Computed values

compound & symmetry & case & theory & me* [m_e] & expt. \\
\hline
monoclinic Ga1 In1 S2 Se1 & Cm & - & HSE06 & 0.22 & - \\
rhombohedral Ga1 In1 O4 Zn1 & R3m & +3% shear strain between [11-20] and [1-100] & vdW-DF-C09 & 0.19 & unstrained Ga1 In1 O4 Zn1 (R-3m): electron mass = 0.2 m_e (Seebeck coefficient against carrier density) \\
orthorhombic K1 Li1 Nb2 O6 & Amm2 & - & PBEsol & 0.52 & - \\
rhombohedral Ba2 Bi1 O6 Sc1 & R3̄ & - & TASK & 0.52 & - \\